{"compound": "luzonite-type In0.75Ga0.25As", "space_group": "P-43m, #215", "system": "start: HSE06", "method": "GW (G0W0 from HSE06)", "computed electronic band gap [eV]": 0.69, "experiment": "In0.75Ga0.25As (alloy, F-43m): band gap 0.57 eV (12 K, band-to-band photoluminescence peak)"}